SevenNet-l3i5+D3(BJ) (machine-learned potential) predicts that wurtzite AlN has a volume of 10.4 Å³/atom. In the lab, AlN (P63mc) shows a volume of 10.43 Å³/atom (diffraction).